DFT results

We ran GGA-PBEsol on MoNiSi (space group Imma) and found that its atomic volume is 12.1 Å3/atom. When titanium chromium tin oxide (TiCrSn₂O₈) (space group #71) is calculated with SOGGA, the atomic volume is 11.0 Å3/atom. When Sc₂SbTe (space group #160) is calculated with r2SCAN meta-GGA, the resistivity–mean free path product in the basal plane is 16.23 10⁻¹⁶ Ω m² and the (ρλ)_c is 45.10 10⁻¹⁶ Ω m². Measurements on unstrained NiPtF6 (LiSbF6 type, R-3) find a saturation moment per atom of 0.136 μB (4.2 K, magnetization vs 1/H). When nickel platinum fluoride (NiPtF₆) (space group #148) ((101̄0) plane strained biaxially by +1.5%, remaining dimensions unchanged) is calculated with PBEsol+U, the magnetization M is 0.25 μB/atom. We ran GGA-PBEsol on tantalum diarsenide (space group #181) and found that its atomic volume is 16.4 Å3/atom. When HgSe (F-43m) is measured, the volume is 27.98 Å³/atom (diffraction). We ran HSE06 hybrid DFT on HgSe (space group P3221) and found that its atomic volume is 29.5 Å3/atom. We ran PET-MAD-S 1.6 (machine-learned potential) on Cu2GeTe3 (space group Imm2) (+1% biaxial strain in the (010) plane) and found that its atomic volume is 27.2 Å3/atom. When LaHg3Al (space group I4mm) is calculated with HSE06 hybrid DFT (remark: without LO-TO splitting), the highest phonon wavenumber at q = 0 (without LO–TO splitting) is 299 cm^-1. We ran GGA-PBEsol on Au2Ga2TeSe3 (space group C2) (remark: doubtful: the cell and its end members may not have kept one structure) and found that its ΔE_mix vs. I4̄2d AuGaTe₂ and I4̄2d AuGaSe₂ is 5.507 meV/atom. We ran GGA-PBEsol on Cu₅In intermetallic (space group #12) and found that its lattice parameter a is 4.539 angstrom, its b-axis lattice constant is 7.983 angstrom, its length of lattice vector c is 4.495 angstrom, its calculated density is 9.295 g/cm^3, its mean NN distance is 2.565 angstrom and its conventional unit-cell parameter β is 108.4 degrees. When SnHf₂S₂Se₄ (space group #5) is calculated with mTASK, the CBM effective mass is 0.47 m_e. We ran r²SCAN+rVV10 on copper tin oxide (Cu₂SnO₂) (space group #15) and found that its formation enthalpy is -0.86 eV atom⁻¹. When Co₂NiSi₃P₆ (space group #5) (+2.4% biaxial strain parallel to (010)) is calculated with GGA-PBEsol, the lowest zone-centre optic mode frequency (negative when imaginary) is 53.17 cm^-1. We ran HSE06 hybrid DFT on HgZn₂CdSSe₃ (space group #8) (-1.5% biaxial strain parallel to (001)) and found that its computed band gap is 1.29 eV. When lanthanum nickel arsenide (LaNiAs) (space group #109) is calculated with OFR2, the formation enthalpy is -1.15 eV atom⁻¹. When bismuth aluminum oxide (BiAlO₃) (space group #161) (in the InAlO₃ lattice) is calculated with r2SCAN meta-GGA, the computed band gap is 3.33 eV. We ran r2SCAN meta-GGA on TiRh₂Al₃ intermetallic (space group #123) ((001) plane strained biaxially by +1.5%, remaining dimensions unchanged) and found that its density of electronic states g(E) within roughly 0.2 eV on either side of the Fermi level is 0.387 states/eV per atom, its elastic strain energy is 7.551 meV/atom and its ⟨σ∥⟩ (tension positive) is 5.515 GPa. When cadmium mercury magnesium sulfide (CdHgMg₄S₆) (space group #156) is calculated with HSE06 hybrid DFT (remark: without LO-TO splitting), the highest phonon wavenumber at q = 0 (without LO–TO splitting) is 399 cm^-1. We ran r2SCAN meta-GGA on rock-salt strontium oxide (space group #225) (+1.6% biaxial strain parallel to (001)) and found that its elastic strain energy is 5.293 meV/atom and its ⟨σ∥⟩ (tension positive) is 2.959 GPa. We ran HISS on yttrium aluminum fluoride (YAlF₆) (space group #225) ((001) plane strained biaxially by +3%, remaining dimensions unchanged) and found that its computed minimum direct band gap is 10.36 eV, its elastic strain energy is 22.30 meV/atom and its ⟨σ∥⟩ (tension positive) is 7.025 GPa. When MgScNO (space group #123) (uniaxial strain ε = -2.4% along [001]) is calculated with r2SCAN meta-GGA, the lattice parameter a is 3.134 angstrom, the length of lattice vector c is 4.265 angstrom, the calculated density is 3.936 g/cm^3, the mean NN distance is 2.133 angstrom, the distance from oxygen to the closest atom in its first coordination shell is 2.133 angstrom and the d_max from O to its first coordination shell is 2.216 angstrom. We ran GGA-PBEsol on AcAg2BS4 (space group I222) (-3.6% uniaxial strain along [100]) and found that its elastic strain energy is 5.577 meV/atom and its tension-positive uniaxial stress is -2.554 GPa. We ran HSE06 hybrid DFT on CuAlSiSe₄ (space group #82) and found that its computed minimum direct band gap is 3.180 eV. When SrPt3Si2 (space group P6/mmm) (on the lattice of SrPt3Ga2) is calculated with HSE06 hybrid DFT, the lowest zone-centre optic mode frequency (negative when imaginary) is -91.59 cm^-1. We ran HISS+SOC on barium aluminum silicide (Ba₂Al₃Si) (space group #187) (in the Ba₂Ga₃Si lattice) and found that its computed band gap is 0.00 eV. We ran PET-MAD-S 1.6 (machine-learned potential) on magnesium cadmium mercury telluride (MgCdHgTe₃) (space group #44) and found that its incompressibility is 37 GPa. We ran MACE-MPA-0 (machine-learned potential) on LiLa₂AuO₂Se₂ (space group #115) and found that its formation enthalpy is -2.27 eV atom⁻¹. We ran DFT-LDA on MgAuCu₂ intermetallic (space group #139) and found that its formation enthalpy is -0.24 eV atom⁻¹. We ran r2SCAN meta-GGA on nickel tin nitride (Ni₃SnN) (space group #221) and found that its lattice parameter a is 3.867 angstrom, its calculated density is 8.868 g/cm^3, its mean NN distance is 2.094 angstrom and its mean separation ⟨d⟩ between nickel and its 2 closest neighbors is 1.933 angstrom. When Mg4SnSe2Te3 (space group R3m) (-2% biaxial strain in the (0001) plane) is calculated with PET-OMat-S (machine-learned potential), the atomic volume is 24.8 Å3/atom. We ran GGA-PBEsol on cesium lithium indium chloride (Cs₂LiInCl₆) (space group #164) and found that its formation enthalpy is -1.74 eV atom⁻¹. When CdMg2S2Se (space group R3m) (at 8 GPa) is calculated with OFR2, the atomic volume is 21.6 Å3/atom.